formula; space group; case; lab value; method; remark; result
C2 Cd1 Sn1 Ti4; P-6m2; -; -; SevenNet-l3i5 (machine-learned potential); -; "shear modulus (Hill average) 56.03 GPa; Young's modulus (Hill average) 145.1 GPa; elastic constant C11 209.7 GPa; elastic constant C12 85.56 GPa; elastic constant C13 65.58 GPa; elastic constant C33 209.0 GPa"
O2 Pb1 Sn1 Te1; I4mm; -; -; PBEsol; -; volume 19.3 Å³ per atom
Al1 In5 P6; Cm; -; -; SevenNet-l3i5 (machine-learned potential); -; bulk modulus 63 GPa
Al1 K1 O6 Zr2; Amm2; -; -; r2SCAN; doubtful: it includes the strain energy of another functional's geometry; formation energy -3.04 eV per atom
Co1 Fe4 Ni2 Pt1; P4/mmm; -; -; r2SCAN; -; volume 12.0 Å³ per atom
CuFeC2O6; R-3; -1.5% biaxial strain in the (0001) plane; -; WC; -; largest spin moment on one atom 3.859 μB
GeBi4Te7; P-3m1; at 1 GPa; GeBi4Te7 (P-3m1): electron mass = 0.27 m_e (conductivity mass, strongly degenerate n-type, reflectivity); rev-vdW-DF2; -; electron effective mass 0.11 electron masses
B4 Ho1 Mn1; Pbam; -; -; PBE; -; formation energy -0.67 eV per atom
Hf3CrMn2; Fd-3m; -; -; PBE; -; largest spin moment on one atom 1.190 μB
Mo3 Te8 W1; Imm2; -; -; LDA; -; hole mass (harmonic mean over directions) 1.394 m_e
Br3 Cl3 Cs2 Ge1 Sn1; Pmmm; +3% biaxial strain in the (001) plane; -; PET-OMAD-S+D3(BJ) (machine-learned potential); -; "energy relative to the unstrained cell 10.95 meV/atom; mean in-plane stress, positive in tension 1.706 GPa"
Au1 Ni2 Sn1; Cmcm; -; -; PW91; -; theoretical band gap 0.00 eV
magnesium oxide (MgO); -; -; formation enthalpy = -3.12 eV/atom (from combustion enthalpy of the element); rSCAN; -; formation energy -2.98 eV per atom
N5 Ti2 Zr3; C2/m; -4.5% biaxial strain in the (100) plane, other dimensions held; -; SevenNet-0 (machine-learned potential); -; "energy relative to the unstrained cell 116.7 meV/atom; mean in-plane stress, positive in tension -41.81 GPa"
Cl6 Ga1 Li1 Pt1; P-31c; -; -; MACE-MPA-0 (machine-learned potential); -; volume 21.2 Å³ per atom
Sr2LaRuO6; R-3; -; -; vdW-DF; -; "hole mass (harmonic mean over directions) 3.954 m_e; largest spin moment on one atom 1.938 μB"
ZrNbH4; R-3m; -; -; PBEsol; -; "density 6.271 g/cm³; mean distance to the nearest neighbour 1.971 Å; lattice constant a 3.271 Å; lattice constant c 16.13 Å; mean distance from the Zr site to its 8 nearest neighbours 2.041 Å"
A15 V3Au; Pm-3n; -; V3Au (Pm-3m): volume = 15.57 Å³/atom (diffraction); PBE; -; volume 14.4 Å³ per atom
zinc selenide (ZnSe); P63mc; on the lattice of ZnS; unstrained ZnSe (zincblende, F-43m): bulk modulus = 62 GPa (ultrasonic); MACE-MPA-0+D3(BJ) (machine-learned potential); -; bulk modulus 121 GPa
β-NaS; P63/mmc; +2% biaxial strain in the (0001) plane; -; PBE; -; electron effective mass 0.58 electron masses
Mg3 Se1 Te2; P3m1; +1% biaxial strain in the (0001) plane; -; LDA; -; volume 31.0 Å³ per atom
TiSiO4; P2; +3% biaxial strain in the (100) plane; -; PBEsol; -; theoretical smallest direct gap 3.858 eV
NiCuAl2; P4/mmm; -; -; PBEsol; -; bulk modulus 154 GPa
Ge2SSe; Pmn21; -; -; GLLB-SC; doubtful; electron effective mass 0.34 electron masses